First-principles data

When orthorhombic Na₂RbH₃ (#71) (-0.75% uniaxial strain along [001]) is calculated with PET-MAD-S 1.6 (machine-learned potential), the lowest ω_opt(Γ) (< 0 if imaginary) is 80.38 cm⁻¹.
We ran DFT-LDA on Mg3Zn3S2Se2Te2 (P1) (remark: doubtful) and found that its hole effective mass mh* harmonically averaged over directions is 0.638 m0.
We ran DFT-LDA on trigonal Au₃Ca₂ (#164) (on the lattice of Ca2Cu3) and found that its N(E) within ~0.2 eV of EF is 0.385 states/eV per atom.
We ran r²SCAN on cubic spinel cadmium indate and found that its cell volume per atom is 13.9 A^3/atom. In the lab, CdIn2O4 (Fd-3m) shows a volume of 13.75 Å³/atom (diffraction).
When MgLiCuSnS4 (I-4) (+3% biaxial strain in the (001) plane) is calculated with HSE, the a-axis lattice constant is 5.732 Å, the c-axis lattice parameter is 10.64 Å, the mass per unit volume is 3.247 g cm⁻³, the avg. NN distance rNN is 2.389 Å, the smallest first-neighbour distance of copper is 2.353 Å and the longest Cu–X distance (X = first-shell neighbor) is 2.353 Å.
We ran rVV10 on Ge2InSbSe5 (R3m) and found that its bulk modulus is 36 GPa.
When trigonal HgCd₃STe₃ (#156) is calculated with SOGGA11, the bulk modulus is 30 GPa.
When monoclinic potassium dititanate (K₂Ti₂O₅) (#12) is calculated with GGA-PBEsol, the theoretical electronic band gap is 3.32 eV.
We ran GGA-PBEsol on AlBAs2 (R3m) (at 20 GPa) and found that its theoretical electronic band gap is 0.00 eV.
When Ga2NP (P3m1) (on the lattice of Ga2NAs) is calculated with r²SCAN, the lowest ω_opt(Γ) (< 0 if imaginary) is 74.67 cm⁻¹.
We ran GGA-PBEsol on tetragonal Sn₂Co₂LaB (#123) (remark: doubtful: it relaxed to a cell whose proportions differ from the given one's by over 8%) and found that its theoretical electronic band gap is 0.00 eV.
When orthorhombic yttrium orthoaluminate (YAlO₃) (#74) (-1% uniaxial strain along [100]) is calculated with PET-MAD-S 1.6 (machine-learned potential), the cell volume per atom is 10.1 A^3/atom. In experiments on unstrained YAlO3 (P63/mmc), the volume is 12.34 Å³/atom (diffraction).
We ran DD-r²SCANH on monoclinic GaTlSSe (#12) (-1.5% uniaxial strain along [100]) and found that its theoretical smallest direct gap is 1.518 eV.
We ran GW (G₀W₀@r²SCAN) on AgZnInSe3 (Cm) (on the lattice of AgCdInSe3) and found that its theoretical electronic band gap is 0.67 eV.
When HfVW2 (F-43m) is calculated with HSEsol, the cell volume per atom is 15.9 A^3/atom.
We ran mBEEF on cubic AlAuFeTa (#216) (remark: not the ground state) and found that its E_f is -0.24 eV atom⁻¹.
When wurtzite-stannite Cu₂MgSiSe₄ is calculated with r²SCAN+rVV10+SOC, the E_f is -0.62 eV atom⁻¹.
We ran GGA-PBEsol on monoclinic silver metavanadate (AgVO₃) (#8) and found that its mass per unit volume is 3.858 g cm⁻³, its avg. NN distance rNN is 1.771 Å, its a-axis lattice constant is 11.65 Å, its b-axis lattice constant is 3.100 Å, its c-axis lattice parameter is 5.292 Å and its conventional unit-cell parameter β is 111.3 deg. As measured, AgVO3 (orthorhombic) has a density of 5200 kg/m³.
When tetragonal PbSnZnBeP₄ (#82) is calculated with r²SCAN, the cell volume per atom is 21.7 A^3/atom.
When SrRu2O6 (P-31m) is calculated with optB88-vdW (remark: doubtful: the differences between the cells may be largely numerical noise or rounding), the lowest ω_opt(Γ) (< 0 if imaginary) is 94.28 cm⁻¹.
We ran GGA-PBEsol on tetragonal CuCo₂Ta (#123) and found that its (ρλ)_avg over directions is 35.32 10⁻¹⁶ Ω m², its ρλ figure of merit for basal-plane transport is 33.66 10⁻¹⁶ Ω m², its product of resistivity and electron mean free path along the c direction is 39.17 10⁻¹⁶ Ω m², its VRH Poisson's ratio is 0.292, its longitudinal sound velocity vl (polycrystalline) is 5.659 km s⁻¹ and its transverse sound velocity vt of the polycrystalline aggregate is 3.066 km s⁻¹.
We ran r²SCAN+rVV10 on orthorhombic AuAg₅Hf₆ (#35) and found that its N(E) within ~0.4 eV of EF is 0.470 states/eV per atom.
When tetragonal NiEuGe₃ (#107) is calculated with N12, the cell volume per atom is 17.7 A^3/atom.
We ran GGA-PBEsol on tetragonal Pb₂Rh (#140) and found that its mass per unit volume is 13.25 g cm⁻³, its avg. NN distance rNN is 2.886 Å, its a-axis lattice constant is 6.680 Å, its c-axis lattice parameter is 5.811 Å and its average nearest-neighbor distance at the 15-coordinate Pb site is 3.333 Å. Experiment gives Pb2Rh (I4/mcm) a = 6.651 Å (CuAl2 type, X-ray diffraction).